DFT (r2SCAN) predicts that cubic perovskite lead titanium oxide has a crystal density of 8.230 g/cm3, a mean NN distance of 2.133 Å, a cell length a of 3.940 Å and a Ti-site bond length averaged over the 6 nearest neighbours of 1.970 Å. Experimentally, it has a = 3.96 Å (cubic perovskite). Experimentally, PbTiO3 (tetragonal perovskite, P4mm) has a density of 7.97 g/cm³. DFT (PBE) predicts that CoNi₆Al (P4/mmm) has an average DOS within approximately ±0.2 eV of the Fermi level of 1.302 states/eV per atom, a spin polarization near EF of -68.95 % and a largest on-site spin moment of 1.863 μ_B. DFT (PBE) predicts that SnPb₄Si (P3m1) (at p = 4.5 GPa) has an average DOS within approximately ±0.4 eV of the Fermi level of 0.265 states/eV per atom. DFT (PBEsol) gives GaNbC₂ (P6₃mc) a formation enthalpy of 0.36 eV/atom. DFT (LDA) predicts that AuO2 (Fmmm) (+3% biaxial strain in the (001) plane, other dimensions held) has an average DOS within approximately ±0.2 eV of the Fermi level of 0.920 states/eV per atom, a mean Fermi speed of 2.371 10⁵ m/s, an energy relative to the unstrained structure of 19.35 meV/atom and a mean in-plane normal stress in the tension-positive convention of 6.838 GPa. DFT (PBE) gives KOs2S6 (Fd-3m) a mean atomic volume of 24.1 Å³/atom. DFT (LDA) gives YTaBr₂Cl₆ (P1) (+1% [001] uniaxial strain) an electron effective mass m* of 2.04 m0. DFT (PBE) gives TaNb₃Co₈ (R3m) a theoretical energy band gap of 0.00 eV. DFT (PBE) predicts that TiMoCo₆ (P6̄m2) has a formation enthalpy of -0.17 eV/atom. DFT (PBEsol) predicts that tetrataenite (NiFe) (+3% biaxial strain in (110), no Poisson relaxation) (remark: doubtful) has an energy relative to the unstrained structure of 25.30 meV/atom. Tersoff (force field) gives 51R-silicon carbide (R3m) ((0001) plane strained biaxially by +1.6%) a mean atomic volume of 10.7 Å³/atom. When unstrained SiC (51-layer polytype, R3m) is measured, the volume is 10.34 Å³/atom (diffraction). PET-OMat-S (machine-learned potential) predicts that Mn2CoCuSb2 (R3m) has a formation enthalpy of -0.04 eV/atom. LDA (VWN) gives W₂S₃Se (P3m1) a theoretical smallest direct gap of 1.442 eV. r²SCANh gives Sr₂ZrTiO₆ (I4/m) a theoretical energy band gap of 3.99 eV. DFT (r2SCAN) gives Hf₃Nb₂O₁₀ (I4/mmm) ((001) plane strained biaxially by -1.2%) a cell length a of 3.510 Å, a c of 25.07 Å, a crystal density of 9.476 g/cm3, a mean NN distance of 2.153 Å, a minimum first-shell distance around O of 2.147 Å and a longest O bond length in the first coordination shell of 2.528 Å. DFT (r2SCAN) predicts that Ge₃In₂O₆ (I4/mmm) has a crystal density of 5.700 g/cm3, a mean NN distance of 2.008 Å, a cell length a of 4.092 Å, a c of 18.91 Å and an average distance from the Ge site to its first coordination shell of 2.369 Å. CHGNet 0.3.0 (machine-learned potential) predicts that Mn₃SeO₆ (R3̄) has a C44 of 40.00 GPa, a Hill-averaged Poisson ratio of 0.359, a polycrystalline P-wave velocity of 6.133 km s⁻¹, a shear sound speed (polycrystalline) of 2.879 km s⁻¹ and a θD from elastic constants of 423.5 K. DFT (PBE) predicts that Sc₂Cr₁₇C₂ (C2/m) has a cell length a of 9.823 Å, a lattice constant b of 8.157 Å, a c of 6.569 Å and a lattice parameter β (conventional cell) of 98.80 °. rev-vdW-DF2 predicts that PtTe (R-3m) (-1.2% biaxial strain in the (10-10) plane) has a mean atomic volume of 22.9 Å³/atom. In the lab, unstrained PtTe (R-3m) shows a volume of 22.65 Å³/atom (diffraction). GW (G0W0 from LDA) predicts that cubic SrTiO3 (Pm-3m) (-1% biaxial strain in the (111) plane) has a theoretical energy band gap of 3.29 eV. Measurements on unstrained SrTiO3 (cubic perovskite, Pm-3m) find a band gap of 3.3 eV (indirect, approximate). DFT (LDA) gives cesium fluoride (F4̄3m) a mean atomic volume of 32.0 Å³/atom. Experiment gives CsF (Fm-3m) a volume of 27.11 Å³/atom (diffraction). DFT (PBEsol) gives sodium antimonite (P4mm) ((110) plane strained biaxially by +1%) (remark: doubtful) a static εr of 19.3. revPBE gives Au₂In (P6₃/mmc) a mean atomic volume of 20.4 Å³/atom. DFT (LDA) gives CdZnW₂O₈ (P2) a formation enthalpy of -2.22 eV/atom.